magnesium germanium arsenide (MgGeAs<sub>2</sub>) [Pna2<sub>1</sub>, No. 33] / PBEsol / average volume per atom 24.7 Å³ per atom
alane (AlH<sub>3</sub>) [R-3c, No. 167], at 4.5 GPa / GW (G0W0 from PBE) / theoretical direct band gap 5.030 eV [experiment: AlH3 (R-3c) at ambient pressure: optical gap = 3.72 eV (powder, UV-vis diffuse reflectance absorption edge)]
lithium metagermanate (Li<sub>2</sub>GeO<sub>3</sub>) [Cmc2<sub>1</sub>, No. 36] / PBE+D3 / electron effective mass m* 0.53 m_0
KBiRu2O6 [Imm2], -3% uniaxial strain along [001] / r2SCAN / average volume per atom 12.0 Å³ per atom
PrPd2Sb2 [I4/mmm] / MACE-MPA-0 (machine-learned potential) / lowest zone-center optical phonon frequency (negative if imaginary) 26.44 cm^-1
Ga<sub>5</sub>As<sub>4</sub>Sb [R3m, No. 160], uniaxially strained by +2.4% along [0001], zero transverse strain / PBEsol / ΔE vs. the undeformed cell 5.245 meV atom⁻¹ / uniaxial stress σ (positive in tension) 3.031 GPa
AuGaSeTe [R3m, No. 160] / TPSS / average DOS within approximately ±0.2 eV of the Fermi level 0.179 states/eV per atom / ⟨v<sub>F</sub>⟩ 3.988 10⁵ m/s
InGa<sub>2</sub>AlAs<sub>4</sub> [Cm, No. 8], at the lattice parameters of InGa<sub>2</sub>AlP<sub>4</sub> / PBE / theoretical band-gap energy 1.01 eV
VAsCl [P3m1, No. 156], +3% biaxial strain in (0001), no Poisson relaxation / PBE+D3(BJ) / net spin moment 0.07 μ_B/atom
PdNiAs [P-62m, No. 189], +3.6% axial strain in the [11-20] direction / AM05 / average DOS within approximately ±0.2 eV of the Fermi level 0.645 states/eV per atom / ΔE vs. the undeformed cell 5.071 meV atom⁻¹ / uniaxial stress σ (positive in tension) 3.377 GPa
CdZnGe2O6 [R3] / PBE / average volume per atom 11.1 Å³ per atom
TlIn<sub>2</sub>P<sub>3</sub> [P3m1, No. 156], +4.5% axial strain in the [1-100] direction / PBEsol / average transverse strain -1.214 %
CdMg<sub>4</sub>S<sub>5</sub> [R3m, No. 160] / MACE-MPA-0 (machine-learned potential) (remark: without LO-TO splitting) / highest-frequency Γ mode without LO–TO splitting 393 cm^-1
SiGe [Ama2, No. 40], -0.8% axial strain in the [100] direction / PBEsol / average volume per atom 21.3 Å³ per atom
MnCoPd<sub>2</sub> [Pmmm, No. 47], at the lattice parameters of MnCoNi<sub>2</sub> / LDA / average DOS within approximately ±0.4 eV of the Fermi level 1.241 states/eV per atom / maximum atom-resolved spin moment 2.111 μ_B
InAl<sub>3</sub> [P-6m2, No. 187], at the lattice parameters of CdAl<sub>3</sub> / PBEsol (remark: without LO-TO splitting) / highest-frequency Γ mode without LO–TO splitting 329 cm^-1